C2MoSi (#156), under uniaxial strain of -1.5% in the [0001] direction by r2SCAN -> calculated energy band gap 0.0 eV
rock-salt AsY (#225), pressure: 3 GPa by PBEsol (remark: without LO-TO splitting) -> highest phonon wavenumber at q = 0 (without LO–TO splitting) 204 cm-1
InAlN2 (P3m1), at 1.5 GPa by PBE -> ΔV/V -0.963 %
cubic O3PbZr (#221) by revPBE -> electron band mass 0.28 mₑ
BiNaO6Ti2 (#146), pressure: 4 GPa by PBE -> electron band mass 1.21 mₑ
Cd2MgS4Zn (#6), biaxial ε∥ = -1.2%, (001) plane by PBEsol (remark: without LO-TO splitting) -> highest phonon wavenumber at q = 0 (without LO–TO splitting) 340 cm-1
AlPtY (#189) by r2SCAN -> E_form -1.2 eV per atom
As4Cu6Hg3S12 (#146), under uniaxial strain of -1% in the [0001] direction by PBEsol -> volume per atom 20 Å³ per atom; vs observed: unstrained As4Cu6Hg3S12 (R3): volume = 20.43 Å³/atom (diffraction)
Bi2Sb2Se3Te3 (#8) by PBE+D3(BJ) -> length of lattice vector a 19.62 Å, b-axis lattice constant 4.210 Å, cell parameter along the c axis 7.290 Å, calculated density 7.120 g/cc, mean nearest-neighbor separation 2.923 Å, lattice angle β of the conventional cell 97.14 degrees
ordered Sn0.5Si0.5 (#51), biaxial ε∥ = -1%, (010) plane by PBEsol -> volume per atom 26 Å³ per atom
niccolite (AsNi), biaxial ε∥ = -0.8%, (0001) plane by PBE -> DOS within ~0.2 eV of EF 0.570 states/eV per atom, total energy per atom referenced to zero strain 1.150 meV atom⁻¹, average in-plane stress (σxx + σyy)/2 (tensile > 0) -1.782 GPa
AlAs2Ga2Sb (#8), shear strain of +0.75% between the [001] and [010] directions by PBE -> mean nearest-neighbor separation 2.522 Å, minimum first-shell distance around Al 2.481 Å, distance from Al to its farthest first-shell neighbor 2.683 Å
HfSe4Sn (#74) by PBEsol (remark: without LO-TO splitting) -> highest phonon wavenumber at q = 0 (without LO–TO splitting) 220 cm-1
AlAsBN (#160) by PET-OMat-S (machine-learned potential) -> single-crystal elastic constant C44 69.48 GPa
BiF10P (#2), biaxial ε∥ = +2%, (010) plane by PBE+D3(BJ) -> total energy per atom referenced to zero strain 0.402 meV atom⁻¹, average in-plane stress (σxx + σyy)/2 (tensile > 0) 0.290 GPa
BiSbSeTe2, ultrathin sheet by PBEsol -> E_form -0.2 eV per atom
AlAsGaSb (#160), in the GaAlPSb lattice by revTPSS -> calculated energy band gap 0.0 eV
wurtzite AlN (P63mc), -1.5% uniaxial strain along [11-20] by PBE+D3(BJ) (remark: doubtful: it includes the strain energy of another functional's geometry) -> total energy per atom referenced to zero strain 0.636 meV atom⁻¹
Ta3V3B8 (Cm) by LDA -> DOS within ~0.4 eV of EF 0.353 states/eV per atom
SnSi4Ge5 (I-4), -1% uniaxial strain along [001] by AM05 -> electron band mass 0.27 mₑ
ordered AlSe0.25S0.75 (#156) by r2SCAN (remark: doubtful: it includes the strain energy of another functional's geometry) -> E_form -1.0 eV per atom
Sr2RuSnO6 (I4/m), +1% uniaxial strain along [001] by vdW-DF-C09 -> magnetic moment 0.2 μ_B/atom
T2-MgAl2C2 (P-3m1), -1.2% biaxial strain in the (0001) plane by PBE -> direction-averaged hole mass mh (harmonic mean) 0.611 mₑ, total energy per atom referenced to zero strain 4.126 meV atom⁻¹, average in-plane stress (σxx + σyy)/2 (tensile > 0) -4.994 GPa
AlTa (#166) by PBE -> single-crystal elastic constant C33 305.0 GPa, single-crystal elastic constant C44 30.62 GPa